First-principles data

* SiO2 (silicon(IV) oxide) [C2/m]: HSE06 calculated smallest direct gap 7.344 eV; vs measured: SiO2 (P42/mnm): optical gap 8.75 eV (single crystal, 290 K, optical absorption threshold)
* BaSb2O6 (barium metaantimonate) [P-31m]: PBE0@PBE calculated smallest direct gap 5.561 eV
* C20H18 [C2]: DSH calculated smallest direct gap 5.644 eV
* SiS2 (silicon(IV) sulfide) [I4/mcm]: HSE06+D3 calculated smallest direct gap 4.193 eV, hole effective mass (harmonic mean over directions) 2.018 m_0
* C8H6N2O2Te4 [P-1], +3% biaxial strain in the (010) plane, other dimensions held: r²SCAN+D3(BJ) (remark: doubtful: the gap is so narrow that the bands may be crossed or inverted) calculated smallest direct gap 0.279 eV
* SrTiO3 (strontium titanium trioxide) [R3c]: PBEsol calculated smallest direct gap 2.030 eV; vs measured: SrTiO3 (cubic perovskite, Pm-3m): smallest direct gap 3.75 eV (Γ-Γ)
* Mg2CdSn3O6 [Cm], [100], [010] shear strain component = +2.25%: r²SCAN+D3(BJ) calculated smallest direct gap 2.074 eV
* Zr2SnS6 [P-3m1]: rev-vdW-DF2 calculated smallest direct gap 1.485 eV
* C6H6BrN [P2_1/m], at 6 GPa: RS-DDH calculated smallest direct gap 5.481 eV
* CaSnO2 [Pmmn]: LDA calculated smallest direct gap 0.767 eV
* PS2 [C2], lattice parameters set to AsS2 values: r²SCAN0 calculated smallest direct gap 3.890 eV
* Ba2BiTaO6 [R-3]: HSE12 (remark: doubtful: the cell's symmetry or starting geometry may have kept it from a lower structure) calculated smallest direct gap 3.966 eV; vs measured: Ba2BiTaO6 (R-3): band gap 3.2 eV (film, 40 nm, optical absorption)